formula	space group	case	measured	theory	theoretical band gap Eg [eV]
Fe2 Ge1 Sc2 Si3 Zr2	Cm	-	-	MS0	0.00
PbHgZnS3	C2	-	-	DFT (r2SCAN)	0.82
Ba1 S4 Ti1	C2/c	-	-	SCAN+rVV10	1.65
Cd5 S1 Se4(100) surface	I-4	d_slab = 4.8 Å	-	hybrid DFT (HSE06)	2.57
Cu1 Na1 O16 P6	C2/m	-	-	DSH	6.97
PtAg	-	(110) film, about 8 Å thick ({100} on the underlying cubic axes)	-	DFT (r2SCAN)	0.00
Ba2 O2 Ru1 Se2(010) surface	C2/m	d_slab = 8.0 Å	-	HSE12s	0.96
Pd1 Sn4(101) surface	P4/nbm	d_slab = 8.5 Å	-	HISS	0.00
Ca1 Ir2 Sc1 Ta1	I-4m2	-	-	optB88-vdW	0.00
I1 O3 Rb1(100) surface	Pmn21	d_slab = 12.6 Å	bulk I1 O3 Rb1 (R3m): band gap = 4.0 eV (powder)	hybrid DFT (HSE06)	4.66
Ni5In2Sn	Cmmm	-	-	DFT-PBEsol	0.00
O8 Si1 Ti2 Zr1	Cmmm	-	-	hybrid DFT (HSE06)	3.53